First-principles data

We ran LDA+SOC on an AlB2-type yttrium diboride(11-20) slab (11.5 Å film) and found that its work function is 3.2 eV.
When a two-dimensional (2D) nanosheet of 3R-tungsten disulfide (space group R3m) (2 layers) is calculated with GLLB-SC, the hole mass (harmonic mean over directions) is 1.005 m_e.
We ran DFT (PBE) on the (10-10) surface of 2H-SiC (space group P63mc) (10.7 Å film, hydrogen-capped) and found that its distance between the film's outermost nuclei other than H is 8.876 Å and its shortest distance between two atoms other than H is 1.881 Å.
When Mn2ZnAl (space group P4/mmm) is calculated with PET-OMat-S (machine-learned potential), the volume is 13 Å³ per atom.
We ran DFT (r2SCAN) on GeSi7 (space group Pm) and found that its lattice constant a is 6.369 Å, its lattice constant b is 3.850 Å and its lattice constant c is 6.667 Å.
When a BaBrSb(010) slab (space group Fdd2) (5.1 Å film) is calculated with PET-OMat-S+D3(BJ) (machine-learned potential), the surface energy is 0.4 J/m².
When Nb2O8TaW (space group P-1) is calculated with optB88-vdW, the density of states within about 0.4 eV of the Fermi level is 0.449 states/eV per atom.
When the (11-20) surface of Al3BAs4 (space group R3m) (9.6 Å film) is calculated with hybrid DFT (HSE06), the calculated smallest direct gap is 1.349 eV.
We ran DFT (PBEsol) on a CN4Si2(100) slab (space group Aea2) (8.3 Å film) and found that its surface energy is 1.3 J/m².
We ran DFT (r2SCAN) on a neutral Al vacancy (site 1 of 2) in GaAl2N3 (space group P3m1) (24-atom cell) (remark: doubtful) and found that its net spin moment of the cell is 3 μB.
When a CGeSiSn(11-20) slab (space group P3m1) (7.4 Å film) is calculated with DFT (r2SCAN) (remark: doubtful: it includes the strain energy of another functional's geometry), the surface energy is 1.0 J/m².
When AsGa5N2Sb2 (space group C2) is calculated with MACE-MPA-0 (machine-learned potential), the bulk modulus is 58 GPa.
We ran SevenNet-l3i5 (machine-learned potential) on a neutral missing germanium atom (site 2 of 4) in Ge2SiSn (space group P3m1) (32-atom cell, from the pure elements) and found that its defect formation energy is 1.8 eV.
We ran DFT (PBE) on Cd2HgS2Se (space group P3m1) and found that its volume is 27 Å³ per atom.
When a Mn3Pt(0001) slab (space group P63/mmc) (4.0 Å film) is calculated with DFT (LDA) (remark: doubtful), the work function is 5.5 eV.
When Se substituting for I (2-fold site) in a sheet of TeI (1 in 16) is calculated with HSE03, the largest spin moment on one atom is 0.130 μB.
We ran MACE-MPA-0 (machine-learned potential) on a HfO4Sn(110) slab (space group I41md) (7.2 Å film) and found that its surface energy is 1.1 J/m².
We ran DFT (LDA) on a zinc blende GeSi(110) slab (space group F-43m) (7.9 Å film, hydrogen-capped) and found that its electron affinity is 3.5 eV.
We ran SevenNet-0 (machine-learned potential) on AlGa3In2O12Sc2 (space group R3) and found that its bulk modulus is 163 GPa.
We ran AM05 on a niobium atom occupying a tungsten lattice site in Ge2MoSi2W (space group P4mm) (1 in 4) and found that its density of states within about 0.4 eV of the Fermi level is 0.240 states/eV per atom.
When a sheet of WMoSe4 (space group C2/m) (2 layers) is calculated with DFT (LDA), the calculated smallest direct gap is 1.400 eV. Experiment gives bulk WMoSe4 (alloy, P63/mmc) a smallest direct gap of 1.6 eV (80 K, reflectance).
We ran DFT (PBEsol) on GeInO7ScSi (space group P1) and found that its density is 4.593 g/cm³, its mean distance to the nearest neighbour is 1.759 Å, its lattice constant a is 4.832 Å, its lattice constant b is 5.444 Å, its lattice constant c is 5.448 Å and its mean distance from In to its 6 nearest neighbours is 2.185 Å.
When a neutral Ni vacancy (site 1 of 3) in Ti4PtNi3Si4 (space group Pm) (24-atom cell, from the pure elements) is calculated with DFT (LDA) (remark: doubtful: it includes the strain energy of another functional's geometry), the defect formation energy is 2.6 eV.
When Sn4Se5S3 (space group Cm) is calculated with DFT (PBE), the mean distance from S to its 3 nearest neighbours is 2.623 Å and the mean distance from Se to its 3 nearest neighbours is 2.740 Å.